Task: estimate the LDA (VWN) result for a Zn atom occupying a Fe lattice site in Ni3Fe (I4/mmm) (20% Zn doping).
Answer: density of states N(E) averaged over approximately E_F ± 0.4 eV 1.097 states/eV per atom, spin polarization ratio near the Fermi energy -49.53 %, total spin moment per cell 18.96 μB and largest atomic spin magnetic moment 2.728 μB

Task: estimate the LDA result for an ultrathin sheet of B2CTe (R3m) (1 ML) (remark: doubtful).
Answer: work function φ 4.34 eV

Task: estimate the PBEsol result for a Mg atom occupying a Ti lattice site in TiPtNiAl3 (Amm2) (16.7% Mg doping).
Answer: density of states N(E) averaged over approximately E_F ± 0.4 eV 0.514 states/eV per atom

Task: estimate the MEAM (force field) result for the MnFe2Co(110) surface (P4mm) (5.9-Å-thick slab).
Answer: γ_surf 2.05 J/m^2

Q: What does PBEsol give for B20 AlPt?
A: The E_f is -1.06 eV/atom.
Measurements on it find a formation enthalpy of -199.9 kJ/mol (quoted from the de Boer and Pretorius compilations).

Task: estimate the PBEsol result for a P atom occupying an O lattice site in tetragonal ZrO2 (1-in-16 replacement).
Answer: c-axis lattice parameter 5.234 Å, mean dopant-site bond length (CN = 2) 2.419 Å and ΔV_atom/V_atom 6.969 %

Task: estimate the PET-MAD-S 1.6 (machine-learned potential) result for a neutral Te-site vacancy (site 7 of 7) in WMo3SeTe7 (P3m1) (36-atom simulation cell, with respect to the elemental phases) (remark: doubtful: it includes the strain energy of another functional's geometry).
Answer: formation energy E_f 2.62 eV

Task: estimate the LDA result for Fe substituting for Ni (site 5 of 5) in Pt3Ni5Si8 (Pm) (1 in 10) (remark: doubtful: it includes the strain energy of another functional's geometry).
Answer: substitution energy E_sub -0.35 eV

Q: What does PBE give for ScInO3 (R32)?
A: The computed energy band gap is 2.75 eV.

Task: estimate the r²SCAN result for GeBiSbTe4 (C2/m).
Answer: density of states N(E) averaged over approximately E_F ± 0.4 eV 0.411 states/eV per atom

Q: What does r2SCAN+rVV10 give for an ultrathin sheet of hexagonal CdH2O2 (2-layer-thick film)?
A: The cleavage energy is 0.62 J/m^2.

Task: estimate the r²SCAN result for Sr2TiNbO6 (I4/m).
Answer: density of states N(E) averaged over approximately E_F ± 0.4 eV 0.211 states/eV per atom